Calculated properties

With GW (G₀W₀@PBE), we obtain for trigonal AlB3N4 (space group P3m1, No. 156) (biaxial ε_∥ = +1%, (11-20) plane) a calculated lowest direct band-gap energy E_dir of 6.370 eV.
With BLYP, we obtain for trigonal SiSn (space group P3m1, No. 156) a total density of states (TDOS) at E_F of 0.157 states/eV per atom.
Calculations on orthorhombic V3Cr3Ga2 (space group Pmm2, No. 25) with PBE yield a cell volume per atom of 12.9 Å³ per atom.
With r²SCAN, we obtain for CuPt-ordered In2PAs (space group R3m, No. 160) a calculated lowest direct band-gap energy E_dir of 0.514 eV.
With PBEsol, we obtain for tetragonal In2MnTiTe4 (space group I-42m, No. 121) a density ρ of 6.082 g/cm3, an average distance from each atom to its closest neighbor of 2.796 angstrom, a lattice parameter a of 8.344 angstrom, a c-axis length of 6.610 angstrom and an average Ti-site bond length (4 nearest neighbors) of 2.616 angstrom.
Calculations on GeC (space group Pmma) with rev-vdW-DF2 yield a cell volume per atom of 12.7 Å³ per atom.
In the lab, unstrained SiO2 (high quartz (hexagonal, called α in source), P6222) shows a density of 2.533 g/cm³ (high-temperature form). In the lab, unstrained SiO2 (β-quartz, P6222) shows a = 5.01, c = 5.47 Å. With PBEsol, we obtain for β-quartz silica (biaxial ε_∥ = +2%, (0001) plane) a lattice parameter a of 5.185 angstrom, a c-axis length of 5.427 angstrom, a density ρ of 2.369 g/cm3, an average distance from each atom to its closest neighbor of 1.622 angstrom, a minimum first-shell coordination distance d_min of Si of 1.622 angstrom and a distance from silicon to the furthest atom in its first coordination sphere of 1.622 angstrom.
With PBEsol, we obtain for trigonal CoGe (cobalt monogermanide) (space group P-3m1, No. 164) a cell volume per atom of 13.8 Å³ per atom.
Calculations on HfZr3O8 (space group P-4m2) (+2.4% uniaxial strain along [110], other dimensions held) with PET-OMat-S (machine-learned potential) yield a strain energy of 8.687 meV atom⁻¹ and a uniaxial stress (+ tensile, − compressive) of 9.909 GPa.
With r2SCAN+rVV10, we obtain for rhombohedral NiO8ICl (space group R3, No. 146) a lattice parameter a of 4.927 angstrom, a c-axis length of 21.43 angstrom, a density ρ of 3.859 g/cm3 and an average distance from each atom to its closest neighbor of 1.644 angstrom.
Calculations on ZnCdBi4O12 (space group Pm) (-0.8% biaxial strain in the (100) plane) with PET-OMat-S+D3(BJ) (machine-learned potential) yield a cell volume per atom of 14.0 Å³ per atom.
Calculations on NiAl2 (space group Immm) (-2.4% biaxial strain in the (001) plane) with RPBE yield a calculated E_g of 0.00 eV.
Calculations on a free-standing 2D crystal of GeBi2SeTe3 with PBE yield a calculated E_g of 0.63 eV.
As measured, KBr (Fm-3m) has a formation enthalpy of -394 kJ/mol (298 K). Calculations on rock-salt KBr (space group Fm-3m) with PBE yield an E_form of -1.96 eV/atom.
With PBEsol, we obtain for a free-standing 2D crystal of Hf2Zr2S3Se5 an E_form of -1.42 eV/atom.
Calculations on In2NP (space group P-6m2) with PBE+D3(BJ) (remark: doubtful) yield an average DOS within approximately ±0.2 eV of the Fermi level of 0.187 states/eV per atom.
With PBEsol, we obtain for Fe6CoPdNi2 (space group P4mm) a cell volume per atom of 11.4 Å³ per atom.
With rigid-ion Morse (force field), we obtain for tetragonal Zn4SnSiO8 (space group I-4, No. 82) (remark: without LO-TO splitting) a highest optical phonon frequency at Γ of 846 1/cm.
Calculations on orthorhombic ZrTaTi2Si4 (space group Pmmm, No. 47) (biaxial ε_∥ = -3.6%, (100) plane) with r²SCAN yield an average DOS within approximately ±0.2 eV of the Fermi level of 0.544 states/eV per atom.
Measurements on ZrO2 (tetragonal, P42/nmc) find a refractive index of 2.05 (film, visible region, approximate). Measurements on unstrained ZrO2 (tetragonal, P42/nmc) find an electronic permittivity of 4.9 (average over directions). With PBE, we obtain for t-zirconium dioxide (uniaxially strained by +3% along [110]) an average high-frequency dielectric constant of 5.545 and a zero-frequency electronic refractive index (directional average) of 2.355.
Calculations on monoclinic NiPtGeSi (space group Pm, No. 6) with MACE-MPA-0 (machine-learned potential) yield an E_form of -0.48 eV/atom.
Calculations on hexagonal LaZn2 (space group P6/mmm, No. 191) with PBEsol yield a lattice parameter a of 4.605 angstrom, a c-axis length of 3.506 angstrom, a density ρ of 6.953 g/cm3, an average distance from each atom to its closest neighbor of 2.834 angstrom, a minimum first-shell coordination distance d_min of La of 3.185 angstrom and a distance from lanthanum to the furthest atom in its first coordination sphere of 3.506 angstrom.
Calculations on InGa2P3 (space group I-4m2) with PET-OMat-S (machine-learned potential) yield a Hill shear modulus of 40.45 GPa, a VRH-averaged elastic modulus E of 101.6 GPa, an elastic stiffness constant C11 of 129.3 GPa, an elastic stiffness constant C12 of 26.15 GPa, an elastic stiffness constant C13 of 51.30 GPa and an elastic stiffness constant C33 of 109.0 GPa.
Calculations on tetragonal Ag2MnGeTe4 (space group I-42m, No. 121) with PET-OMat-S (machine-learned potential) (remark: not the ground state) yield an E_form of 0.09 eV/atom.
Calculations on LuLiH2F2 (space group R3m) with PBE+D3(BJ) (remark: doubtful) yield an effective mass of electrons of 3.06 m0.
With r²SCAN, we obtain for monoclinic Sc4O3S3 (space group P2/m, No. 10) (pressure: 16 GPa) (remark: doubtful: the cell's symmetry or starting geometry may have kept it from a lower structure) a lattice parameter a of 5.994 angstrom, a lattice parameter b of 3.237 angstrom, a c-axis length of 7.163 angstrom, a density ρ of 3.951 g/cm3, an average distance from each atom to its closest neighbor of 2.184 angstrom and a minimum first-shell coordination distance d_min of O of 2.023 angstrom.
With HSE06, we obtain for orthorhombic HfTiSi2O8 (space group Pmmm, No. 47) a calculated lowest direct band-gap energy E_dir of 3.125 eV.
With SevenNet-l3i5+D3(BJ) (machine-learned potential), we obtain for tetragonal Li2BiCl5 (space group I4/m, No. 87) an elastic stiffness constant C44 of 5.00 GPa, a ν_H of 0.296, a longitudinal wave speed c_L in a polycrystal of 3.203 km/s, a polycrystalline shear wave velocity of 1.724 km/s and a Θ_D (elastic) of 198.9 K.
In experiments on unstrained Fe0.5Pd0.5 (alloy, Fm-3m), the saturation moment per atom is 1.586 μB. Calculations on rhombohedral FePd (iron palladium) (space group R-3m, No. 166) (biaxial ε_∥ = -3%, (0001) plane) with LDA yield a magnetization M of 1.52 Bohr magnetons per atom.
With PBEsol, we obtain for a free-standing 2D crystal of Mo2S3Se (uniaxial ε = -0.75% along the shortest lattice translation) an effective mass of electrons of 0.57 m0.
With MACE-MPA-0 (machine-learned potential), we obtain for tetragonal W8CoNiSi2 (space group P422, No. 89) a Hill shear modulus of 120.7 GPa, a VRH-averaged elastic modulus E of 321.5 GPa, an elastic stiffness constant C11 of 470.3 GPa, an elastic stiffness constant C12 of 286.1 GPa, an elastic stiffness constant C13 of 230.0 GPa and an elastic stiffness constant C33 of 443.9 GPa.
Calculations on rhombohedral SnSi5C6 (space group R3, No. 146) with GFN1-xTB (tight binding) (remark: without LO-TO splitting) yield a highest optical phonon frequency at Γ of 785 1/cm.